When ZnS (zincblende, F-43m) is measured, the band gap is 3.8 eV (direct). DSH gives 15R-ZnS [R3m] a theoretical lowest direct band-gap energy E_dir of 4.056 eV.

DFT-PBEsol predicts that TiTaCu [P4/nmm] (at 9 GPa) has an electronic density of states near the Fermi level (within about 0.2 eV) of 0.860 states/eV per atom.

N12-SX gives Ba2Ra4As3I3 [P-1] a theoretical E_gap of 1.96 eV.

DFT-HSE06 gives Si2C3 [C2/m] a cell volume per atom of 9.8 Å3/atom.

PET-MAD-S 1.6 (machine-learned potential) gives Hf3NbPd8 [C2/m] (on the lattice of NbV3Pd8) a minimum optical phonon frequency ω_min at the Γ point (imaginary modes negative) of 97.31 1/cm.

DFT-r2SCAN gives YAlN2 [P3m1] (-1.5% biaxial strain in the (10-10) plane) a minimum optical phonon frequency ω_min at the Γ point (imaginary modes negative) of 176.9 1/cm, an average κL at 300 K of 20.09 W/(m·K), a κ_lat ⊥ c at 300 K of 21.46 W/(m·K), a phonon thermal conductivity along the c-axis at 300 K of 17.37 W/(m·K) and a direction-averaged lattice contribution to the thermal conductivity at 300 K with every element isotopically pure of 20.10 W/(m·K).

DD-RSH-CAM predicts that K6Fr2Te3Se [Fmm2] (lattice parameters set to Fr2Rb6Te3Se values) has a theoretical lowest direct band-gap energy E_dir of 3.462 eV.

SevenNet-0 (machine-learned potential) gives the cesium rubidium potassium arsenide CsRb3K2As2 [P3m1] (remark: without LO-TO splitting) a top zone-centre optical mode of 99 1/cm.

HSEsol predicts that the indium gallium aluminum antimonide InGa2Al3Sb6 [P3m1] (under 2 GPa pressure) has a theoretical E_gap of 0.91 eV.

DFT-r2SCAN predicts that intermetallic YTi2Ir2 [Fmmm] has a length of lattice vector a of 5.981 Å, a b-axis lattice constant of 5.985 Å, a length of lattice vector c of 10.72 Å, a theoretical density of 9.850 g/cm³, an average nearest-neighbor distance ⟨dNN⟩ of 2.679 Å and an avg. distance from Ti to its 4 NNs of 2.536 Å.

PET-OMAD-S (machine-learned potential) predicts that the titanium tin carbide Ti2Sn3C5 [R3m] has a minimum optical phonon frequency ω_min at the Γ point (imaginary modes negative) of 69.63 1/cm, an average κL at 300 K of 44.37 W/(m·K), a κ_lat ⊥ c at 300 K of 57.75 W/(m·K), a phonon thermal conductivity along the c-axis at 300 K of 17.62 W/(m·K) and a direction-averaged lattice contribution to the thermal conductivity at 300 K with every element isotopically pure of 53.41 W/(m·K).

vdW-DF2 predicts that AlSc3Ru2 [P4/mmm] has a cell volume per atom of 18.4 Å3/atom.

WC predicts that Hg3ZnSeSTe2 [Amm2] has a cell volume per atom of 29.1 Å3/atom.

SevenNet-l3i5 (machine-learned potential) gives BaMnN3 [Cmcm] a cell volume per atom of 15.7 Å3/atom.

DFT (LDA) predicts that AgHg2GaTe4 [I-42m] (-2.4% biaxial strain in the (001) plane) has an elastic strain energy of 5.588 meV per atom and an average of the two in-plane principal stresses (tension taken as positive) of -1.209 GPa.

PET-OMAD-S (machine-learned potential) predicts that SbAsN6 [R3] (uniaxial strain ∥ [11-20]: +1%) has a cell volume per atom of 11.8 Å3/atom.

HISS gives NaZrRhSn [F-43m] a maximum zone-centre phonon frequency ω_max of the modelled cell of 304.1 1/cm.

SevenNet-l3i5 (machine-learned potential) gives Li5InO4 [P2/m] a minimum optical phonon frequency ω_min at the Γ point (imaginary modes negative) of 121.1 1/cm.

MS0 predicts that Pb3Hf2ZrO9 [P3m1] has a theoretical E_gap of 3.36 eV.

DFT (LDA) predicts that the sodium yttrium osmium hydride NaYOsH6 [F-43m] (under 8 GPa pressure) has a theoretical lowest direct band-gap energy E_dir of 2.867 eV.

DFT-PBEsol predicts that ordered W0.75Mo0.25N [Pm] has a formation energy of -0.23 eV atom⁻¹.

HSE06+D3 predicts that Sb2Se2Te [R-3m] has a theoretical E_gap of 0.87 eV.

DFT-PBEsol gives the yttrium magnesium platinum antimonide Y3MgPt4Sb4 [P-43m] a bulk modulus B0 of 107 GPa.

DFT-r2SCAN gives the niobium hafnium tantalum carbide NbHfTaC3 [Imm2] an electron-phonon interaction constant lambda of 0.692 and a mean free path of electrons at 300 K of 4.839 nm.

DFT-HSE06 gives Ga2S2Te [Cc] (+3% uniaxial strain along [100]) a theoretical lowest direct band-gap energy E_dir of 2.674 eV, an elastic strain energy of 3.100 meV per atom and a tension-positive uniaxial stress of 1.199 GPa.

MACE-MPA-0 (machine-learned potential) gives Si4GeSn3 [Amm2] (remark: without LO-TO splitting) a top zone-centre optical mode of 388 1/cm.

PET-MAD-S 1.6 (machine-learned potential) gives intermetallic BaAuSn [P63/mmc] (remark: without LO-TO splitting) a top zone-centre optical mode of 143 1/cm.

Experimentally, unstrained KNbO3 (P4mm) has a volume of 12.98 Å³/atom (diffraction). PET-OMat-S (machine-learned potential) predicts that rhombohedral KNbO3 [R3m] (+0.5% biaxial strain in the (10-10) plane) has a cell volume per atom of 13.7 Å3/atom.

DFT-r2SCAN gives Hg2Cd4S3TeSe2 [Cm] a cell volume per atom of 28.2 Å3/atom.

DFT-HSE06 predicts that the lead zinc sulfide PbZnS2 [Pmn21] (lattice parameters set to HgZnS2 values) (remark: doubtful: a control may not isolate what it is meant to, or may not be quite as described) has a theoretical E_gap of 1.60 eV.

M08-SO gives AlNaP2Se3S3 [P1] a theoretical lowest direct band-gap energy E_dir of 5.673 eV.

DFT-r2SCAN gives the strontium magnesium gold silicide SrMgAuSi2 [I-4m2] a cell volume per atom of 20.5 Å3/atom.